First-principles data

Within PET-OMat-S (machine-learned potential), CoIn2Ni2 in I4mm, tetragonal is found to have an average volume per atom of 15 Å3/atom.

Zr2IrNi in Amm2, orthorhombic was studied in DFT (PBEsol), where its average volume per atom equals 17 Å3/atom.

Within SG4, Cd3SbI3 in Pm, monoclinic is found to have an average volume per atom of 41 Å3/atom.

Ge3Sn8C in P3m1, trigonal (+3% biaxial strain in the (0001) plane) was studied in PET-OMat-S (machine-learned potential), where its average volume per atom equals 31 Å3/atom.

Within r2SCAN meta-GGA, ScPdNS in P4/mmm, tetragonal is found to have an average volume per atom of 14 Å3/atom.

NbMo2Te6 in C2/m was studied in rVV10, where its average volume per atom equals 27 Å3/atom.

Within PET-MAD-S 1.6+D3(BJ) (machine-learned potential), C4H10Cl2N10Zn in C2/c, monoclinic (+3.6% biaxial strain in the (001) plane) is found to have an average volume per atom of 11 Å3/atom. Measurements on unstrained C4H10Cl2N10Zn (C2/c) find a volume of 11.06 Å³/atom (120 K, diffraction).

Within DFT (PBEsol), HfTi3O8 in R-3m is found to have an average volume per atom of 10 Å3/atom.

Within rVV10, C4H10Se in P1 is found to have an average volume per atom of 9 Å3/atom.

CrCoPt2 in P4/mmm (+1.5% biaxial strain in the (001) plane) was studied in DFT (PBEsol) (remark: doubtful), where its average volume per atom equals 13 Å3/atom. As measured, unstrained CrCoPt2 (P4/mmm) has a volume of 13.66 Å³/atom (diffraction).

Within DFT (PBEsol), PtPd2Tl in P4/mmm is found to have an average volume per atom of 16 Å3/atom.

Sn6Si3C in I-4m2, tetragonal (at 4 GPa) was studied in PET-MAD-S 1.6 (machine-learned potential), where its average volume per atom equals 25 Å3/atom.